Simulation summary

| formula | symmetry | case | functional | remark | result | measured |
|---|---|---|---|---|---|---|
| TiV₃O₈ | Cm, no. 8 | - | PBE | - | unit cell dimension a 12.14 Å; unit-cell edge length b 3.715 Å; c-axis length 6.485 Å | - |
| Li₂Sn₅ | P4/mbm, no. 127 | (100) slab, 10.2 Å film | PBEsol | - | surface energy per unit area 0.58 J m-2 | - |
| r-BN | R3m, no. 160 | two-dimensional (2D) nanosheet, 4 layers | rev-vdW-DF2 | - | mean nearest-neighbour distance 1.449 Å; thickness between the outermost atoms 9.815 Å; mean interlayer spacing ⟨d⟩ 3.271 Å | - |
| ordered CdS₀.₈Se₀.₂ | Imm2, no. 44 | (100) slab, 6.2 Å film | PBEsol | - | surface energy per unit area 0.44 J m-2 | - |
| SrPbO₃ | Cmcm, no. 63 | - | PBE | - | electron effective mass m* 0.23 m_e | - |
| HfZrCN | R3m, no. 160 | O(N) defect, 14.3% O | PBEsol | - | density of states N(E) averaged over approximately EF ± 0.4 eV 0.239 states/eV per atom | - |
| Zr₆CN₃ | R3, no. 146 | - | PBE | - | density of states N(E) averaged over approximately EF ± 0.4 eV 0.546 states/eV per atom | - |
| Nb₂VCN₂ | I4/mmm, no. 139 | (001) slab, 20.0 Å film | PBE+rVV10L | doubtful | surface energy per unit area 0.78 J m-2 | - |
| Pb₂SnS₃ | P2₁/m, no. 11 | (010) slab, 8.4 Å film | HSE06@PBE | - | electron affinity χ 3.14 eV | - |
| In2GaN3 | Cmc21 | (100) surface, 10.4 Å film | PBE0@PBE | - | calculated band-gap energy 1.92 eV | - |
| rock-salt BaSe | Fm-3m | - | SevenNet-0 (machine-learned potential) | - | formation energy -2.11 eV/atom | formation enthalpy -89 kcal/mol (298.15 K) |
| InGaSSe | Cm | - | HSE06@PBE | - | calculated band-gap energy 1.55 eV | - |
| CuAl2-type Ta₂Ni | - | (101) slab, 7.5 Å film | PBE | - | density of states N(E) averaged over approximately EF ± 0.2 eV 1.107 states/eV per atom | - |
| ordered Mg₀.₈Zn₀.₂O | C2/m, no. 12 | Ag(Mg) defect (site 1 of 2), 1 in 12 | PBEsol | - | calculated largest gap near EF 1.726 eV; calculated ε(lowest unoccupied) − ε(highest occupied) 0.176 eV | - |
| CaPd₂Ge₂ | I4/mmm, no. 139 | (100) slab, 8.7 Å film | PBE | - | mean nearest-neighbour distance 2.610 Å; film thickness t from the outermost nuclear positions 6.952 Å; minimum nearest-neighbour distance 2.472 Å | - |
| MoCrAl | I4mm, no. 107 | (110) slab, 4.3 Å film | PBEsol | doubtful | density of states N(E) averaged over approximately EF ± 0.2 eV 1.120 states/eV per atom | - |
| Bi₂Te₃ | R-3m, no. 166 | two-dimensional (2D) nanosheet, 1 layer | PBE+D3(BJ) | - | cleaving energy 0.46 J m-2 | - |
| CoAsP | P2₁, no. 4 | (100) slab, 10.4 Å film | PBEsol | - | calculated band-gap energy 0.00 eV | - |
| ordered Zr₀.₅Ti₀.₅O₂ | I-4m2, no. 119 | (100) slab, 7.8 Å film | HSEsol | - | calculated lowest direct band-gap energy E_dir 4.772 eV | bulk Zr0.5Ti0.5O2 (alloy, Pbcn): band gap 3.65 eV (diffuse reflectance at room temperature) |
| YAuSn | P63mc | Cd substituting for Au, 25% Cd | r2SCAN | - | unit cell dimension a 4.724 Å; c-axis length 7.405 Å; average distance from the dopant site to its 7 nearest neighbors 2.989 Å; ΔV/V (per-atom volumes) 1.283 % | - |
| HgTiN₂ | P3m1, no. 156 | - | SevenNet-0 (machine-learned potential) | - | wavenumber of the lowest-lying optical phonon at the Brillouin zone centre (negative if imaginary) -73.22 1/cm | - |
| TaTiO₄ | Cmmm, no. 65 | (010) slab, 6.8 Å film | PBE | - | magnetic moment per atom 0.16 μ_B/atom | - |
| zinc-blende GaP | F-43m, no. 216 | (110) slab, 5.8 Å film | MS2 | - | calculated lowest direct band-gap energy E_dir 1.007 eV | bulk GaP (F-43m): smallest direct gap 2.78 eV (E0 end point of the alloy series) |
| ordered Cd₀.₅Zn₀.₅O | Cm, no. 8 | (010) slab, 6.8 Å film | HSE06 | - | calculated band-gap energy 2.28 eV | - |